{"compound": "VW3S8", "space_group": "Pmm2", "system": "at 8 GPa", "method": "GFN1-xTB (tight binding)", "mean density of states in a window of roughly ±0.4 eV centred on E_F [states/eV per atom]": 0.341}
{"compound": "L12 YPd3", "method": "PET-OMat-S (machine-learned potential)", "heat of formation [eV per atom]": -0.87, "experiment": "formation enthalpy = -316 kJ/mol (direct synthesis calorimetry)"}
{"compound": "NbCr2RuCN", "space_group": "Pm", "system": "+2% (001) biaxial strain", "method": "PBE", "unit-cell parameter a [Å]": 6.239, "b [Å]": 3.144, "lattice parameter c [Å]": 7.010, "D_calc [g/cc]": 7.825, "average nearest-neighbour interatomic distance [Å]": 1.953, "d_min(Cr–first shell) [Å]": 1.812}
{"compound": "CaFCl", "space_group": "P4/nmm", "system": "+1.5% (001) biaxial strain", "method": "LDA", "static ε_r": 10.0}